DFT results

WC predicts that YScGa2N4 (R-3m) has a calculated VBM–CBM gap of 1.3 eV.
HSE06@PBE predicts that NaCl has a calculated VBM–CBM gap of 6.5 eV. Measurements on it find a band gap of 8.61 eV (NaCl structure).
LDA gives trigonal Te (P = 4 GPa) a calculated VBM–CBM gap of 0.0 eV. As measured, Te (P3121) at ambient pressure has a band gap of 0.33 eV.
HSE06@PBE gives Mg2ZnO3 (P-3m1) (+1% biaxial strain parallel to (0001)) a calculated VBM–CBM gap of 5.2 eV.
GW (G0W0@PBEsol) predicts that cubic perovskite CsPbBr3 has a calculated VBM–CBM gap of 2.5 eV.
PBE0@PBE gives Ba2ZrPbO6 (P4/mmm) (uniaxial strain ∥ [001]: +3%, transverse dimensions constant) a calculated VBM–CBM gap of 2.1 eV.
PBEsol predicts that GaAlO3 (R-3c) has a calculated VBM–CBM gap of 3.1 eV. Experimentally, GaAlO3 (alloy, R-3c) has a band gap of 6.45 eV (film, XPS energy-loss onset).
HSE06@PBE gives B2 RbI a calculated VBM–CBM gap of 4.3 eV. Experiment gives RbI (rocksalt, Fm-3m) a band gap of 6.1 eV.
rev-vdW-DF2 predicts that HfSn3S7Se (P3m1) has a calculated VBM–CBM gap of 0.6 eV.
HSE06@PBE gives SnGeSi4O12 (C2) a calculated VBM–CBM gap of 5.5 eV.
HSE06@PBE gives Y2O3 (Pbcn) (using the In2O3 cell parameters) a calculated VBM–CBM gap of 6.4 eV. When unstrained Y2O3 (cubic, Ia-3) is measured, the band gap is 5.6 eV.
WC predicts that Ga7AlN8 (P-4m2) has a calculated VBM–CBM gap of 1.9 eV.
HSE06@PBE predicts that La2NBr3 (Ibam) (at 3 GPa) has a calculated VBM–CBM gap of 4.2 eV.
HSE06@PBE predicts that HfSi4C5 (P3m1) has a calculated VBM–CBM gap of 1.9 eV.
PBEsol+D3(BJ) predicts that CuPt-ordered Ga2PAs has a calculated VBM–CBM gap of 1.1 eV. Experimentally, GaP0.5As0.5 (alloy, F-43m) has a band gap of 2.05 eV.
GW (G0W0@PBE) predicts that HfZrO4 (Cmmm) (uniaxial [001] strain of -1.6%) has a calculated VBM–CBM gap of 5.2 eV.